Computed values

We ran r2SCAN+rVV10 on corundum-type In$_2$S$_3$ and found that its formation enthalpy is -0.83 eV/atom. When In2S3 (I41/amd) is measured, the formation enthalpy is -0.718 eV/atom (Knudsen mass spectrometry). We ran PBE on PtCuAl2 (space group P4/mmm) (remark: doubtful: it includes the strain energy of another functional's geometry) and found that its formation enthalpy is -0.60 eV/atom. When monoclinic Ga$_4$AlSb$_2$As$_3$ (space group Cm) is calculated with r²SCAN, the formation enthalpy is -0.37 eV/atom. We ran PBE on InGaScAlO6 (space group Cm) and found that its formation enthalpy is -2.48 eV/atom. When GeSeS (space group Cc) is calculated with PBEsol (remark: doubtful: it includes the strain energy of another functional's geometry), the formation enthalpy is -0.27 eV/atom. We ran r2SCAN+D3(BJ)-ATM on monoclinic H$_8$AsPF$_2$ (space group Cm) (remark: doubtful: it includes the strain energy of another functional's geometry) and found that its formation enthalpy is -0.48 eV/atom. When delta′-Ti$_2$N is calculated with PBE (remark: doubtful: it includes the strain energy of another functional's geometry), the formation enthalpy is -1.31 eV/atom. In the lab, Ti2N (P42/mnm) shows a formation enthalpy of -397.4 kJ/mol (handbook value quoted as experimental). When YMn6Sn3SiGe2 (space group P-6m2) is calculated with r²SCAN (remark: doubtful: it includes the strain energy of another functional's geometry), the formation enthalpy is -0.22 eV/atom. We ran PET-OMat-S (machine-learned potential) on Cu2ZnSnSTe3 (space group P1) and found that its formation enthalpy is -0.27 eV/atom. When tetragonal SrAu$_2$As$_2$ (space group P4/nmm) is calculated with PBEsol, the formation enthalpy is -0.52 eV/atom. We ran r²SCAN on In7As6Sb (space group R3m) and found that its formation enthalpy is -0.36 eV/atom. When orthorhombic Y$_2$ScInAlN$_5$ (space group Imm2) is calculated with LDA (remark: doubtful: it includes the strain energy of another functional's geometry), the formation enthalpy is -1.68 eV/atom. We ran rev-vdW-DF2 on orthorhombic HfSnS$_4$ (space group Imma) (remark: doubtful: it includes the strain energy of another functional's geometry) and found that its formation enthalpy is -1.05 eV/atom. When monoclinic ZnWO$_4$ (space group P2/c) is calculated with vdW-DF-cx, the formation enthalpy is -2.10 eV/atom. Measurements on it find a formation enthalpy of -1231 kJ/mol (298 K, Kubaschewski's thermochemical tables). We ran MS2 on CuPt-ordered GaAlAs$_2$ (remark: doubtful: it includes the strain energy of another functional's geometry) and found that its formation enthalpy is -0.46 eV/atom. We ran r²SCAN on tetragonal Sr$_2$GaTaO$_6$ (space group I4/m) and found that its formation enthalpy is -3.05 eV/atom. When monoclinic HfTiGeSi$_3$ (space group C2) is calculated with r²SCAN, the formation enthalpy is -0.44 eV/atom. When monoclinic In$_7$AlP$_2$As$_6$ (space group Pm) is calculated with PBE+D3(BJ), the formation enthalpy is -0.21 eV/atom. We ran LDA on orthorhombic BeBrCl (space group Ima2) (remark: doubtful: it includes the strain energy of another functional's geometry) and found that its formation enthalpy is -1.45 eV/atom. We ran PBE on alpha-AlAsO$_4$ (remark: doubtful: it includes the strain energy of another functional's geometry) and found that its formation enthalpy is -1.91 eV/atom. Measurements on AlAsO4 (P3121) find a formation enthalpy of -1431.1 kJ/mol (298.15 K). We ran PBEsol on hexagonal LaGa$_2$ (space group P6/mmm) and found that its formation enthalpy is -0.71 eV/atom. Experiment gives LaGa2 (P6/mmm) a formation enthalpy of -207 kJ/mol (298.15 K, liquid gallium solution calorimetry). When Al5N3As2 (space group I-4m2) is calculated with vdW-DF (remark: doubtful: it includes the strain energy of another functional's geometry), the formation enthalpy is -0.90 eV/atom. We ran r²SCAN on monoclinic NbMoS$_4$ (space group Cm) (remark: doubtful: it includes the strain energy of another functional's geometry) and found that its formation enthalpy is -1.08 eV/atom. We ran PBE on Cr5Te5S3 (space group Cm) (remark: doubtful: it includes the strain energy of another functional's geometry) and found that its formation enthalpy is -0.35 eV/atom. When trigonal Co$_2$NiSi$_6$ (space group P$\bar{3}$m1) is calculated with PBEsol, the formation enthalpy is -0.57 eV/atom. When rhombohedral PbRe$_2$O$_6$ (space group R$\bar{3}$m) is calculated with PBE, the formation enthalpy is -1.46 eV/atom. We ran SevenNet-l3i5 (machine-learned potential) on monoclinic HfSn$_2$GeO$_8$ (space group P2/m) and found that its formation enthalpy is -2.08 eV/atom. When AlSb (space group F-43m) is calculated with PET-OMAD-S+D3(BJ) (machine-learned potential), the formation enthalpy is -0.03 eV/atom. In the lab, it shows a formation enthalpy of -50.4 kJ/mol. When monoclinic AlIn$_3$B$_2$P$_2$As$_4$ (space group C2) is calculated with MACE-MPA-0+D3(BJ) (machine-learned potential), the formation enthalpy is 0.04 eV/atom. When a 2D sheet of HfZrS$_6$ is calculated with PET-OMAD-S+D3(BJ) (machine-learned potential), the formation enthalpy is -1.36 eV/atom. We ran LDA on monoclinic GaAlSb$_2$ (space group Cm) (remark: doubtful: it includes the strain energy of another functional's geometry) and found that its formation enthalpy is -0.13 eV/atom. We ran PBE on Ta2Ga3Ag3 (space group P-4m2) and found that its formation enthalpy is 0.26 eV/atom.